First-principles data

| Compound | Symmetry | System | Theory | Remark | Result | experiment |
|---|---|---|---|---|---|---|
| Rb5H3Cl2(1 0 0) surface | C2/m, No. 12 | slab thickness = 6.2 Å | optB88-vdW | - | ionization potential 3.42 eV | - |
| AuMnO3(1 0 0) surface | P21/m, No. 11 | slab thickness = 4.4 Å | HSE06 hybrid DFT | not the ground state | ionization potential 7.82 eV | - |
| Bi3PS3 | P21/m, No. 11 | neutral vacancy on the bismuth sublattice (next to 3 P and 3 S), 28-atom host supercell, chemical potentials taken from the elemental phases | DFT-LDA | doubtful: it includes the strain energy of another functional's geometry | defect formation energy 3.55 eV | - |
| InAgMgS3 | Cm, No. 8 | - | PET-OMat-S (machine-learned potential) | - | Voigt–Reuss–Hill shear modulus 15.88 GPa; E_VRH 43.19 GPa; maximum zone-centre phonon frequency ω_max of the modelled cell 348.5 cm⁻¹; Poisson's ratio (Voigt–Reuss–Hill average) 0.360; aggregate compressional wave velocity VP 4.327 km/s; speed of sound (shear waves, polycrystal) 2.025 km/s | - |
| AlGaPt2Sr(1 0 0) surface | I-4m2, No. 119 | slab thickness = 10.5 Å | r2SCAN+SOC | doubtful: it includes the strain energy of another functional's geometry | surface energy σ 1.14 J/m2 | - |
| SnPd5Mg6 | Immm, No. 71 | - | r2SCAN+D3(BJ)-ATM | - | density of electronic states g(E) within roughly 0.4 eV on either side of the Fermi level 0.313 states/eV per atom | - |
| Zr4C2TeSe(11-20) surface | P-6m2, No. 187 | slab thickness = 6.9 Å | r2SCAN meta-GGA | - | average nearest-neighbour interatomic distance 2.383 Å; slab thickness between the outermost nuclei 6.559 Å; minimum interatomic distance 2.212 Å | - |
| PtN2 | Pa-3 | - | HSE06 hybrid DFT | - | calculated band gap 2.57 eV | - |
| ZnMgO2 | I41/amd, No. 141 | - | r2SCAN meta-GGA | - | calculated Eg^dir 3.878 eV | ZnMgO2 (alloy, P63mc): band gap 4.5 eV (film) |
| Al6Au3Co(11-20) surface | P3m1, No. 156 | slab thickness = 8.5 Å | DFT-LDA | - | density of electronic states g(E) within roughly 0.2 eV on either side of the Fermi level 0.325 states/eV per atom | - |
| Ni2PtMo(1 0 0) surface | I4/mmm, No. 139 | slab thickness = 3.7 Å | DFT-LDA | doubtful: it includes the strain energy of another functional's geometry | surface energy σ 3.16 J/m2 | - |
| NiAu7 | Fm-3m | In substituting for Au (next to 10 Au and 2 Ni), 1 in 28 | HSE06 hybrid DFT | - | density of electronic states g(E) within roughly 0.4 eV on either side of the Fermi level 0.269 states/eV per atom | - |